rhombohedral ordered Sn<sub>0.2</sub>Si<sub>0.8</sub> (No. 166), (10-10) in-plane biaxial strain of +2.4%, no out-of-plane cell relaxation
functional: GGA-PBE
avg. NN distance r<sub>NN</sub>: 2.445 Å
shortest Sn–neighbor distance in the first coordination shell: 2.560 Å
longest Sn bond length in the first coordination shell: 2.685 Å

orthorhombic HfTa<sub>3</sub>O<sub>8</sub> (No. 47), uniaxially strained by -4.5% along [010]
functional: GGA-PBE
computed band-gap energy: 0.00 eV

CdIn2SnSb4 (Cm), -0.75% biaxial strain in the (001) plane
functional: GGA-PBEsol
unit-cell edge length a: 15.14 Å
unit-cell edge length b: 4.575 Å
c lattice constant: 8.019 Å
theoretical density: 5.746 g/cm³
avg. NN distance r<sub>NN</sub>: 2.795 Å
shortest Cd–neighbor distance in the first coordination shell: 2.765 Å

tetragonal SnAl<sub>2</sub>HfO<sub>6</sub> (No. 123)
functional: WC
m<sub>e</sub>*: 0.47 m0

Ge5SnN8 (R-3m)
functional: GGA-PBE
remark: doubtful
hole effective mass m<sub>h</sub>* harmonically averaged over directions: 0.837 m0

monoclinic Cd<sub>5</sub>HgSe<sub>3</sub>Te<sub>3</sub> (No. 8), +1% strain along the [100] axis, no transverse cell relaxation
functional: Stillinger-Weber (force field)
strain energy: 0.756 meV per atom
uniaxial stress (+ tensile, − compressive): 0.785 GPa

rhombohedral In<sub>2</sub>Ga<sub>2</sub>P<sub>3</sub>As (No. 160), -3% (0001) biaxial strain
functional: GFN1-xTB (tight binding)
V/N: 23.3 A^3/atom

tetragonal SnSi<sub>5</sub> (No. 119)
functional: GFN1-xTB (tight binding)
C44: 42.36 GPa
Poisson's ratio ν<sub>H</sub> in the Hill approximation: 0.303
theoretical Vickers hardness (H<sub>v</sub>, empirical model): 5.572 GPa
longitudinal sound speed in the polycrystalline material: 6.521 km/s
polycrystalline transverse sound velocity: 3.469 km/s
Debye temperature Θ<sub>D</sub> from the average sound velocity: 403.5 K

Sr2GeMnO6 (P-3m1), at 4.5 GPa
functional: GGA-PBEsol
remark: not the ground state
m<sub>e</sub>*: 1.76 m0

wurtzite InN (P63mc), +1% biaxial strain in the (0001) plane
functional: GGA-PBEsol
V/N: 15.6 A^3/atom
experimental value: unstrained InN (P63mc): volume 15.39 Å³/atom (diffraction)

tetragonal Bi<sub>2</sub>Te (No. 129), pressure: 1.5 GPa
functional: PBE+D3(BJ)
computed band-gap energy: 0.00 eV

cubic Cs<sub>2</sub>NaInCl<sub>6</sub> (No. 225)
functional: GGA-PBE
lowest zone-center optical phonon frequency (negative if imaginary): 29.52 cm^-1
average electronic part of the relative permittivity: 2.819
polarization-averaged long-wavelength refractive index: 1.679
linear birefringence (e-ray index minus o-ray index): 0.000

monoclinic ordered Sn<sub>0.5</sub>Si<sub>0.125</sub>Ge<sub>0.375</sub> (No. 8), -1.5% (001) biaxial strain
functional: GGA-PBEsol
density of states within about 0.2 eV of the Fermi energy: 0.108 states/eV per atom
strain energy: 4.327 meV per atom
average in-plane stress (σ<sub>xx</sub> + σ<sub>yy</sub>)/2 (tensile > 0): -1.556 GPa

AlAs, +0.75% (001) biaxial strain
functional: GW (G0W0 from PBE)
computed band-gap energy: 1.97 eV
experimental value: unstrained AlAs (F-43m): band gap 2.16 eV

rhombohedral In<sub>4</sub>P<sub>2</sub>AsSb (No. 160), +1.6% (0001) biaxial strain
functional: PBE+D3
V/N: 29.9 A^3/atom

β-Ag<sub>2</sub>HgI<sub>4</sub>
functional: GGA-PBEsol
V/N: 36.0 A^3/atom
experimental value: volume 36.01 Å³/atom (diffraction)